With DFT-HSE06, we obtain for BaDyCuTe3 (Cmcm, No. 63) (remark: 4f levels left out) a computed VBM–CBM gap of 1.20 eV.
Calculations on Pb7SiTe8 (Fm-3m) with r2SCAN+rVV10 yield a total magnetic moment per atom of 0.00 μ_B/atom.
With r2SCAN+rVV10, we obtain for Sc2SiSe (Cmcm, No. 63) a bulk modulus of 96 GPa.
Calculations on HfCu2P2 (P-3m1, No. 164) with DFT-r2SCAN yield a G of 70 GPa and a Young's modulus (Y) of 180 GPa.
With DFT-r2SCAN, we obtain for CsBeAsO4 (Pna21) an atomic volume of 15.4 Å³/atom. When it is measured, the volume is 15.20 Å³/atom (293 K, diffraction).
With DFT-r2SCAN, we obtain for the (100) surface plane of Ti5Sn (P2_1/m, No. 11) a work function of 4.26 eV.
Calculations on the (211) surface of CoGa2 (P4/mmm) (no spin) with r2SCAN+rVV10 yield a work function of 4.67 eV.
Calculations on V5Se8 (C2/m, No. 12) with DFT-r2SCAN yield a ΔHf of -0.98 eV/atom.